DFT results

NiPdTe3 (P6_3mc) by HSE06 → computed electronic band gap 0.00 eV
TaVO5 (Pnma) by r²SCAN+U → volume 16.4 A^3/atom [observed: volume 16.19 Å³/atom (diffraction)]
Li5AgO4 (C2/m) by r2SCAN → magnetic moment per atom 0.00 μB per atom
GeSiSe4 (I-4) by r2SCAN → compression modulus 4 GPa
CdZn7Se8 (F-43m), (110) surface by r2SCAN → E_surf 0.40 J/m2
GdHfTaO6 (Pna2_1) by HSE06 → computed direct band gap 5.99 eV
Ruddlesden–Popper KLaTiO4 by HSE06 → computed direct band gap 4.25 eV [observed: band gap 4.09 eV (powder)]
NaDyO2 (I41/amd), (100) surface, against: CdTe by band alignment (HSE06, as a correction to r²SCAN+rVV10) (remark: 4f levels left out) → electron injection barrier from CdTe at the most stable face (HSE06) 4.55 eV, HSE06 hole injection barrier from CdTe at the lowest-energy surface -0.25 eV, barrier height min(Φe, Φh) from CdTe at the HSE06 level -0.25 eV
Cs3Sr2Ta3O10 (P2_1/m) by r²SCAN+rVV10 → formation energy -2.92 eV/atom
SrAg2GeS4 (I-42m) by r2SCAN → crystal density 4.64 g/cm3, energy relative to competing phases -21 meV atom⁻¹, E_coh 3.77 eV/atom [observed: density 4.688 g/cm³ (tetragonal, calculated from X-ray cell)]
Cd2Zn2PSe2Br (P2221) by r²SCANh → formation energy -0.69 eV/atom
LaThNiN (Cmcm), (111) slab, no spin by LDA → E_surf 1.15 J/m2
MgCdS2 (R32), (12-32) surface by r2SCAN → E_surf 0.38 J/m2
lithium triniobate (LiNb3O8) (P2_1/c) by r2SCAN → volume 11.5 A^3/atom [observed: volume 11.40 Å³/atom (diffraction)]
CuCdZnTe3 (P-3m1), (0001) slab by r²SCAN+rVV10 → work function φ 6.06 eV
TaAg6Al2 (I4/mmm), (001) surface by the study of adsorption in HSE06+D4 (starting from r²SCAN's structures) → energy of adsorption of oxygen from D4-corrected HSE06 1.34 eV
tetragonal thallium indium diselenide (I4/mcm) by LAK → volume 31.2 A^3/atom [observed: volume 27.90 Å³/atom (diffraction)]
Al6CON4 (P2_1) by HSEsol → volume 10.5 A^3/atom
LiAcMgN2 (P2/m) by r2SCAN → electronic part of the relative permittivity at the r²SCAN level 6.34
lanthanum(III) telluride (La2Te3) (Fddd) by r²SCAN+rVV10 → magnetic moment per atom 0.00 μB per atom
CaPb2Y7Bi6Te24 (R3m) by r²SCAN+rVV10 → crystal density 6.46 g/cm3, E_coh 3.75 eV/atom, density of states at the Fermi level 0.451 per eV per atom
anti-Ruddlesden-Popper Ca4P2O by r²SCAN+rVV10 → formation energy -1.93 eV/atom
famatinite-type InGa3P4 (I-42m) by HSE06+D3 → computed electronic band gap 2.25 eV
anhydrous carnotite (KUVO6) by DD-r²SCANH with spin-orbit coupling → difference between the lowest direct and fundamental band gaps (E_dir − Eg) in DD-r2SCANH 0.00 eV